[PET-OMAD-S (machine-learned potential)] ZrTi2C (P6_3/mmc, hexagonal): bulk modulus = 115 GPa
[PBE0@PBE] BiSbTe3 (P21/m), sheet, 1 layer: calculated smallest direct gap = 2.019 eV
[r2SCAN] α-GeSe (Pnma, orthorhombic), 2D form, 1L nanosheet: ionization potential = 4.61 eV [expt.: GeSe (orthorhombic (GeS-type, Pnma)): ionisation energy 5.47 eV (photoemission)]
[revPBE] CSi4 (C2/m, monoclinic), point defect C_Si[0] (site 2 of 4), 30-atom simulation cell: density of states within about 0.4 eV of the Fermi level = 0.082 states/eV per atom
[PBE] Mg2PCl(11-20) surface (P3m1, trigonal), 5.9 Å thick film: mean distance to the nearest neighbour = 2.481 Å, distance between the film's outermost nuclei = 4.917 Å, shortest distance between two atoms = 2.447 Å
[MACE-MPA-0 (machine-learned potential)] BeAlGaO4 (P2_1/m, monoclinic): bulk modulus = 146 GPa
[SCAN] HfSSe (P-6m2, hexagonal), point defect V_Hf[0] (next to 6 Se), relative to the pure elements, supercell of 24 atoms (remark: doubtful: it includes the strain energy of another functional's geometry): defect formation energy = 5.17 eV
[HSE03] Sb2Se3 (Pnma, orthorhombic), 2D form, 2-layer stack: calculated smallest direct gap = 1.201 eV [expt.: bulk Sb2Se3 (orthorhombic, Pnma): smallest direct gap 1.17 eV (298 K)]
[PBE+D3(BJ)] Bi4Se2S3Te (Cm, monoclinic): mean distance from Se to its 3 nearest neighbours = 2.856 Å, mean distance from S to its 3 nearest neighbours = 2.841 Å
[PBE+D3(BJ)] β-ZrNCl: hole mass (harmonic mean over directions) = 0.912 m_e
[HSE06@PBE] InGaAl2N4(100) surface (I-4, tetragonal), 6.9 Å thick film: calculated band gap = 1.12 eV
[optB86b-vdW] hexagonal close-packed Sr: density of states within about 0.2 eV of the Fermi level = 1.516 states/eV per atom, mean Fermi velocity = 2.568 10⁵ m/s
[PBEsol] IrCoCdSi(110) surface (P4mm, tetragonal), 4.0 Å thick film: surface energy = 1.85 J/m²
[PBE] RuNi2Si6 (I4/mmm), (100) surface, 3.9 Å film: surface energy = 1.29 J/m²
[HSE06@PBE] Mo3S4Se2, point defect S_Se[0] (site 2 of 2) in a sheet, 27-atom simulation cell: calculated widest gap near the Fermi level = 2.229 eV, calculated gap between filled and empty levels = 2.229 eV
[PET-OMat-S (machine-learned potential)] 4H-Ge(0001) surface, 20.0 Å slab, dangling bonds saturated with H: surface energy relative to the bulk and H2 molecules = 0.222 J/m²
[HSE06] BaSrZrTiO6 (F-43m) (remark: doubtful: it includes the strain energy of another functional's geometry): energy of mixing from BaSrTi2O6 and BaSrZr2O6 in the I4mm structure = -0.360 meV/atom
[WC] CoFe (Cmmm), (100) surface, 4.2 Å film (remark: doubtful: it includes the strain energy of another functional's geometry): surface energy = 3.71 J/m²
[PW91] RuPt4 (I4/mmm, tetragonal), point defect Pt_Ru[0], 25-atom simulation cell, Pt-rich chemical potentials (remark: doubtful: it includes the strain energy of another functional's geometry): defect formation energy = 0.14 eV
[LDA] α-Ga4GeO8 (C2/m), neutral O vacancy (next to 1 Ga and 2 Ge), 26-atom cell, from the pure elements (remark: doubtful: it includes the strain energy of another functional's geometry): defect formation energy = 4.65 eV
[rev-vdW-DF2] PbSeO3 (P21/m), sheet, 1 layer: cleavage energy = 0.67 J/m²
[PBE] TaC(11-20) surface (P6_3/mmc, hexagonal), 3.7 Å thick film: density of states within about 0.2 eV of the Fermi level = 0.603 states/eV per atom
[MACE-MPA-0 (machine-learned potential)] Ti2N2O (Cmc21), (010) surface, 6.0 Å film: surface energy = 1.24 J/m²
[PBE0@PBE] t-ZrO2(100) surface, 3.6 Å thick film: ionization potential = 7.66 eV